double perovskite Ba2MgWO6 [Fm-3m]
functional: r²SCAN+D3
maximum phonon frequency at Γ with the non-analytical term correction: 819 cm-1

monoclinic neodymium phosphate [P21/c, no. 14]
functional: DFT-r2SCAN
C33: 202 GPa
C44: 57.4 GPa
C66: 54.6 GPa

NaBaP3O9 [P212121]
functional: B3LYP
unit-cell edge length a: 5.913 angstrom
unit-cell parameter b: 11.260 angstrom
cell parameter along the c axis: 12.460 angstrom
lab value: a = 5.785, b = 11.055, c = 12.278 Å (diffraction, on the paper's own axes)

orthorhombic Cs2MgSe8Sn3 [P212121, no. 19]
functional: DFT-PBEsol
formation energy from the elements: -0.7 eV/atom

grossular (Al2Ca3O12Si3)
functional: optB86b-vdW
longitudinal velocity of sound: 9.15 km/s
shear wave velocity: 5.35 km/s
θ_Debye: 807 K
lab value: longitudinal speed of sound = 9.31 km/s (grossular, 298 K, Voigt-Reuss-Hill average), transverse speed of sound = 5.43 km/s (grossular (garnet)), Debye temperature = 824 K (grossular garnet, 300 K)

half-Heusler BiLaPd
functional: vdW-DF3-opt2
unit-cell edge length a: 6.896 angstrom
lab value: a = 6.82 Å

palladium cobaltate delafossite
functional: revPBE
unit-cell edge length a: 2.883 angstrom
cell parameter along the c axis: 17.941 angstrom
lab value: a = 2.83, c = 17.73 Å (3R delafossite, 300 K)

orthorhombic cesium tetrachloromercurate [Pnma, no. 62]
functional: HSEsol
calculated smallest direct gap: 4.36 eV